Computed values

According to r2SCAN+U, orthorhombic cadmium manganese titanium oxide (CdMn3Ti2O8) (P2221) has a volume of 12 Å³/atom.
At the r2SCAN+rVV10 level, monoclinic chromium iron arsenide (CrFe3As3) (C2/m) shows a density of 6.92 g/cm³, an energy above competing phases of 107 meV/atom, a cohesive energy of 4.05 eV/atom and a states at Fermi level of 0.50 per eV per atom.
At the r2SCAN+rVV10 level, monoclinic NbAuSbTe4 (P21/c) shows a net moment of 0.0 μB/atom.
According to HSE06 hybrid DFT, tetragonal Cs4TeS (P4/mmm) has a theoretical least direct gap of 2.61 eV.
According to r2SCAN+rVV10, monoclinic InBS3 (Cm) has a volume of 22 Å³/atom.
According to r2SCAN meta-GGA, orthorhombic intermetallic MnFe2Pd (Pmma) has a volume of 13 Å³/atom.
At the r2SCAN meta-GGA level, the (210) surface of Mn4CoAu (P42/mmc) shows a work function of 4.1 eV.
According to r2SCAN+rVV10, monoclinic indium gallium sulfide (InGa3S6) (P21) has a density of 3.83 g/cm³, an energy above competing phases of 13 meV/atom and a cohesive energy of 3.82 eV/atom.
According to r2SCAN meta-GGA, a (101) slab of orthorhombic Ba2Si5N8 (Pmn21) (remark: may be polar) has a surface energy of 2.0 J/m2.
At the r2SCAN+rVV10 level, triclinic osmium selenide (OsSe6) (P-1) shows a net moment of 0.0 μB/atom.
At the r2SCAN+DMFT at 600 K with a fixed double counting level, monoclinic intermetallic Co3Rh5 (C2/m) (double counting: fixed, bands: r2scan, kelvin: 600) shows a magnetic ions' share of the states at the poorer edge of the gap by DMFT, taken as 0 if there is no gap or a wide band sets it of 0.00 %.
According to r2SCAN meta-GGA, Cu5MoO4 (P-1) has a volume of 13 Å³/atom.
According to r2SCAN meta-GGA, a (112) slab of tetragonal ReTaBaNaO6 (P4/nmm) has a work function of 3.0 eV.
At the r2SCAN+rVV10 with independent particles and HSE06's gap level, tetragonal calcium chromium antimonide (CaCrSb) (P4/nmm) (gap: HSE06, wavelength: 589, thickness: 500) shows a spread of the onset of absorption between polarisations of 0.24 eV, an absorption coefficient at 589 nm of 18.92 per μm, a limiting solar efficiency of a film 500 nm thick of 16.8 % and an electronic permittivity by independent particles of 12.71.
According to r2SCAN+rVV10, CoGaTaS5 (P-1) has a largest atomic moment of 2.32 μB, a magnetisation of 0.00 T and a lead of parallel spins over the best other order of -12 meV per magnetic atom.
At the r2SCAN meta-GGA level, YScF6 (Fm-3m) shows a volume of 18 Å³/atom.
At the r2SCAN meta-GGA level, hexagonal titanium germanide (Ti6Ge) (P63/m) shows a density of 5.15 g/cm³, an energy above competing phases of 70 meV/atom, a cohesive energy of 4.79 eV/atom and a states at Fermi level of 0.77 per eV per atom.
According to r2SCAN+U, Ac2NiMnO6 (Fm-3m) has a bulk modulus of 185 GPa.
At the r2SCAN+U+rVV10 level, monoclinic vanadium oxide (V2O5) (P21/m) (spin-paired calculation) shows a shear modulus of 29.5 GPa and a Young's modulus of 74.7 GPa.
According to r2SCAN meta-GGA, orthorhombic BaB2C4 (Cmcm) has a volume of 13 Å³/atom.
At the r2SCANh level, tetragonal lithium silver aluminum sulfide (Li3Ag2Al5S10) (I-4) shows a net moment of 0.0 μB/atom.
At the r2SCAN+rVV10 level, monoclinic yttrium manganese telluride (YMnTe3) (C2/m) (remark: the magnetic order is undecided) shows a largest atomic moment of 4.24 μB, a magnetisation of 0.00 T, a size of the spin polarisation at Fermi level of 0.00 % and a lead of parallel spins over the best other order of -10 meV per magnetic atom.
According to r2SCAN meta-GGA, monoclinic barium palladium aluminum oxide (BaPdAl2O5) (Pc) has a theoretical band gap of 0.8 eV.
At the r2SCAN meta-GGA level, tetragonal Co4B2H (I-42m) shows a shear modulus of 120 GPa and a Young's modulus of 313 GPa.
According to r2SCAN+rVV10, monoclinic indium aluminum tin oxide (InAlSnO4) (Pc) has a theoretical band gap of 2.5 eV.
At the r2SCAN+rVV10 level, triclinic platinum titanium fluoride (PtTiF7) (P1) shows a net moment of 0.0 μB/atom.
At the r2SCAN meta-GGA level, orthorhombic barium lead oxide (BaPbO3) (Imma) shows an energy of formation of -1.9 eV/atom.
According to r2SCAN meta-GGA, hexagonal zirconium titanium carbide (ZrTi2C) (P63/mmc) has a density of 5.26 g/cm³, an energy above competing phases of 44 meV/atom, a cohesive energy of 6.19 eV/atom and a states at Fermi level of 0.48 per eV per atom.
According to r2SCAN meta-GGA, monoclinic SrTl2As2O7 (C2) has an energy of formation of -1.7 eV/atom.
At the r2SCANh level, Tl2TiO5 (Pnma) shows a theoretical band gap of 1.7 eV.
At the r2SCAN+U level, CaTiP2O6 (P21) shows a density of 3.19 g/cm³ and an energy above competing phases of 74 meV/atom.
According to the RPA on formation and cohesion (on r2SCAN's orbitals), tetragonal Al3Zr (remark: from hcp Zr) has a formation energy by the RPA of -0.52 eV per atom. As measured, it has a formation enthalpy of -0.5079 eV/atom (Knudsen effusion).